{"compound": "intermetallic Mg₃Pt₄Hg", "space_group": "No. 123", "method": "r2SCAN meta-GGA", "mean atomic volume [A^3/atom]": 16.0}
{"compound": "KLaSbH", "space_group": "No. 129", "method": "r²SCAN+rVV10", "ρ_calc [g/cm³]": 4.43, "energy above the lowest-energy combination of other phases [meV per atom]": 126, "energy of cohesion [eV/atom]": 3.37, "Fermi-level density of states [per eV per atom]": 0.32}
{"compound": "Be3Ga7AlI16", "space_group": "P1", "method": "r²SCAN+rVV10", "magnetization M [μB/atom]": 0.00}
{"compound": "CsHf₃H₄Te₂ (001)", "space_group": "No. 123", "method": "r²SCAN+rVV10", "WF [eV]": 2.25}
{"compound": "LiSiBO4", "space_group": "Pc", "method": "r2SCAN meta-GGA", "E_f [eV/atom]": -2.72}
{"compound": "zirconium titanium germanide ZrTi₂Ge", "space_group": "No. 123", "method": "r2SCAN meta-GGA", "ρ_calc [g/cm³]": 5.96, "energy above the lowest-energy combination of other phases [meV per atom]": 17, "energy of cohesion [eV/atom]": 5.34, "Fermi-level density of states [per eV per atom]": 0.66}
{"compound": "Ti3As4Se2S4", "space_group": "P-3m1", "system": "(0001) surface", "method": "r2SCAN meta-GGA", "surface energy per unit area [J m-2]": 0.03}
{"compound": "BN", "space_group": "P63/mmc", "experiment": "band gap = 6.4 eV (hexagonal, approximate)", "method": "HSE06 hybrid DFT", "calculated VBM–CBM gap [eV]": 4.76}
{"compound": "Ti4Sn3C2", "space_group": "P-6m2", "system": "(0001) surface", "method": "PET-MAD", "H₂ dissociation TS energy from a machine-learning potential on structures it optimized [eV]": 1.00, "adsorption energy of intact H₂ from a machine-learned potential, with geometries optimized by the same potential [eV]": -0.14, "dissociative adsorption energy of H₂ with fragments on neighboring sites, relaxed and evaluated with a machine-learned potential [eV]": 0.28}
{"compound": "TiRu2Ge2", "space_group": "P4/mmm", "method": "r2SCAN meta-GGA", "magnetization M [μB/atom]": 0.00}
{"compound": "intermetallic LaRhPb (20-21)", "space_group": "No. 189", "method": "DFT (PBE)", "surface energy per unit area [J m-2]": 0.81}
{"compound": "B2 LiMg", "space_group": "Pm-3m", "method": "r2SCAN meta-GGA", "mean atomic volume [A^3/atom]": 20.2}
{"compound": "400 °C-annealed GaAs with an AlAs content of 30% and zinc doping of 10^19.4 cm⁻³ (growth conditions: 850 °C, anion share 0.6, 10^−1 bar hydrogen)", "method": "VASP (PBEsol with hybrid band edges)", "log10 hole carrier concentration (cm-3)": 19.39, "log₁₀ of the concentration of compensating charges in cm⁻³": 17.39, "log10 of the solubility limit in cm⁻³": 19.90, "supersaturation in energy terms [eV]": -0.177}
{"compound": "Ho3Ir3Ga8", "space_group": "Immm", "method": "r2SCAN meta-GGA", "E_f [eV/atom]": -0.75}
{"compound": "Y2Be2SiO7", "space_group": "P-421m", "experiment": "density = 4280 kg/m³", "method": "DFT-LDA", "ρ_calc [g/cm³]": 4.59}
{"compound": "Si: silicon with 3 B added and 4 Si removed, in charge state −1, structure 6679a1", "method": "Our DFT code (PBEsol)", "energy change from the start [eV]": 0.17}
{"compound": "sodium erbium chloride Na₃ErCl₆", "space_group": "No. 12", "method": "r2SCAN meta-GGA", "E_f [eV/atom]": -2.32}
{"compound": "AgSe₃I", "space_group": "No. 53", "system": "hydrogen at an interstitial site (Hᵢ)", "method": "r²SCAN+rVV10, against HSE06's band edges", "deepest defect level measured from the nearest band edge [eV]": 1.07, "position of the defect's donor level below E_CBM [eV]": 1.13, "interstitial hydrogen acceptor energy EA − EV [eV]": 1.07}
{"compound": "lead(IV) fluoride", "space_group": "No. 141", "experiment": "PbF4 (I4/mmm): volume = 14.48 Å³/atom (diffraction)", "method": "optB86b-vdW", "mean atomic volume [A^3/atom]": 13.5}
{"compound": "NV⁻ in diamond with cap Si+Si and back Si at (−0.8, −0.8, 0)% strain", "method": "VASP (PBE)", "D [MHz]": 2266, "rhombic zero-field splitting [MHz]": 458, "A_iso(¹³C, C1) [MHz]": 97.0, "¹³C dipolar hyperfine coupling b at C1 [MHz]": 26.6}
{"compound": "sodium metatantalate", "space_group": "No. 148", "experiment": "NaTaO3 (orthorhombic perovskite, Pnma): formation enthalpy = -1378 kJ/mol, or -2.856 eV/atom (powder, 298 K, oxide melt solution calorimetry with thermochemical cycle)", "method": "r2SCAN meta-GGA", "E_f [eV/atom]": -2.88}
{"compound": "yttrium molybdenum carbide YMoC", "space_group": "No. 12", "method": "r2SCAN meta-GGA", "E_f [eV/atom]": -0.23}
{"compound": "calcium tin chloride CaSn₂Cl₆", "space_group": "No. 166", "system": "(0001)-oriented surface", "method": "r²SCAN+rVV10", "ionization potential [eV]": 6.89}
{"compound": "RbCu4Sn2", "space_group": "R-3m", "system": "(0001) surface", "method": "r2SCAN meta-GGA", "WF [eV]": 1.20}
{"compound": "Sb in Ge(001) at −1.5% strain under As at Δμ = −0.36 eV", "method": "Our DFT code (LDA)", "surface energy γ [J m-2]": 0.746, "clearing chemical potential [eV]": -0.674, "distance to the nearest phase boundary [eV]": 0.31, "energy change upon segregation ΔE_seg [eV]": -1.39}
{"compound": "Ge, doped with 10^20.5 cm⁻³ Ga and 10^20.1 cm⁻³ As, grown at 900 °C", "method": "VASP (PBEsol)", "acceptor level EA [eV]": 0.00790, "log10 of the solubility limit in cm⁻³": 21.01}
{"compound": "Ti on nitride planes Al·Al·Al·Al·Al·Al·Al·Al on GaN at −2.1% strain, In in channel plane 2", "method": "Our DFT code (LDA)", "remark": "planes in order from the GaN", "sheet carrier density ns [10¹²/cm²]": 37.2, "φb,mean [eV]": 1.54, "buckling of the flattest nitride plane [Å]": 0.57, "depth of the 2DEG [Å]": 3.42, "subband spacing [eV]": 1.11}
{"compound": "LaScS3", "space_group": "Pnma", "system": "P on S's site", "method": "r²SCAN+rVV10, against HSE06's band edges", "position of the defect's donor level below E_CBM [eV]": 1.67, "acceptor level above the VBM [eV]": 1.11, "deepest defect level measured from the nearest band edge [eV]": 1.11}
{"compound": "GaSb grown cation-first on AlGa₃Sb₄ that is strained by +0%", "method": "DFT (PBEsol)", "barrier strain magnitude [%]": 0.188}
{"compound": "BaSiP₂", "space_group": "No. 122", "method": "r2SCAN meta-GGA", "E_f [eV/atom]": -0.84}
{"compound": "WSe2, doped with 10^20.52 cm⁻³ Nb, grown at 1075 °C with anion share 0.8 and 10^−1 bar of hydrogen, annealed at 1050 °C", "method": "VASP (PBEsol with hybrid band edges)", "log10 hole carrier concentration (cm-3)": 20.52, "acceptor level EA [eV]": 0.139, "log10 of the solubility limit in cm⁻³": 20.78, "supersaturation in energy terms [eV]": -0.155}
{"compound": "intermetallic Hf₂Ni₂Sn", "space_group": "No. 136", "method": "r2SCAN meta-GGA", "ρ_calc [g/cm³]": 11.86, "energy above the lowest-energy combination of other phases [meV per atom]": 30, "energy of cohesion [eV/atom]": 5.64, "Fermi-level density of states [per eV per atom]": 0.43}